compound  space group  system  method  remark  result  experiment
Si  C2/m  -  B3LYP  -  calculated bandgap 1.43 eV  Si (diamond, Fd-3m): band gap = 1.11 eV (298 K)
BaGa2In2  I4/mmm  at 6 GPa  PBEsol  -  volume 22.7 Å3/atom  -
BaPtZn  P63/mmc  uniaxial [11-20] strain of -1%  r²SCAN  -  volume 26.0 Å3/atom  -
Li3MoO3F3  R3  -  PBEsol  -  static k value 10.5  -
Al5Ru  P-3m1  -  r²SCAN  -  average DOS within approximately ±0.2 eV of the Fermi level 0.421 states/eV per atom; directionally averaged bare plasma frequency 8.550 eV; Drude plasma frequency for light polarized in the basal plane 8.625 eV; Drude ħω_p (c-axis component) 8.397 eV; ρ0λ averaged over transport directions 7.424 10⁻¹⁶ Ω m²; ρλ perpendicular to the c-axis 7.472 10⁻¹⁶ Ω m²  -
TiNbGaC  P-3m1  -  optB88-vdW  -  volume 14.3 Å3/atom  -
B1 NSc  -  uniaxial [111] strain of +3%  HSEsol  -  volume 11.4 Å3/atom  unstrained NSc (Fm-3m): volume = 11.46 Å³/atom (diffraction)
AlGa3In2P6  P3m1  -  PBEsol  without LO-TO splitting  maximum zone-center phonon frequency (no LO-TO splitting) 445 1/cm  -
BrCl3Se4V4  Cm  -  HSE06+D3(BJ)  doubtful: the cell and its end members may not have kept one structure  energy of mixing ΔE_mix (reference states: VSeBr and VSeCl, both in space group P21/m) 0.916 meV per atom  -
Ca4PBiBr2  P2/m  -  r²SCAN+SOC  -  calculated direct band gap 0.838 eV  -
Ag2HgZrS2TeSe  P1  -  HSE06  -  calculated bandgap 1.18 eV  -
Ge3Se2SnTe2  R3m  -  r²SCAN  -  CBM effective mass 0.29 m₀  -
AgPt5  Cmmm  using the Pt5Cu cell parameters  MACE-MPA-0 (machine-learned potential)  -  wavenumber of the lowest-lying optical phonon at the Brillouin zone centre (negative if imaginary) 98.54 1/cm  -
Ba2PdSe  R-3m  -  LDA+SOC  -  calculated bandgap 0.79 eV  -
Co2CuTa  P4/mmm  -  LDA  -  average DOS within approximately ±0.2 eV of the Fermi level 0.161 states/eV per atom; average vF 4.338 10⁵ m/s  -
LuAlO3  R-3c  -  PBEsol+U  -  calculated direct band gap 5.085 eV  -